* hexagonal ordered ZrMo₀.₅W₀.₅N₂ (space group P6̄m2), 1/1 SL: PET-MAD-S 1.6 (machine-learned potential) mean atomic volume 12.8 Å³ per atom
* tetragonal Al₂AsBi (space group P4̄m2): PBEsol mean atomic volume 27.1 Å³ per atom
* MoSTe, two-dimensional crystal, double layer, interlayer rotation 180°, Te at the S top site: r2SCAN+D3(BJ) (remark: doubtful) workfunction 6.01 eV
* tetragonal ordered HfCo₂Si₀.₅Ge₀.₅ (space group P4/mmm), 1/1 SL: MACE-MPA-0 (machine-learned potential) Voigt–Reuss–Hill shear modulus 71.62 GPa, polycrystalline Young's modulus (Hill) 190.4 GPa, elastic modulus C11 261.9 GPa, elastic modulus C12 136.2 GPa, elastic modulus C13 141.8 GPa, elastic modulus C33 312.6 GPa
* rhombohedral CoPd (space group R3̄m), 2/2 SL: PBE net magnetization 1.05 Bohr magnetons per atom; vs measured: CoPd (alloy, Fm-3m): saturation moment per atom 1.165 μB (magnetic induction)
* In2AlSb3 (space group P3m1): PBE calculated band-gap energy 0.00 eV
* hexagonal ordered Hf₀.₅Zr₀.₅WN₂ (space group P6̄m2), 1/1 SL: PBE electronic DOS in a window of about ±0.4 eV centered on the Fermi energy 0.185 states/eV per atom
* tetragonal Cs₂CdPbBr₆ (space group P4/mmm), 2/2 SL: MS2 (remark: doubtful: it includes the strain energy of another functional's geometry) formation enthalpy -1.39 eV per atom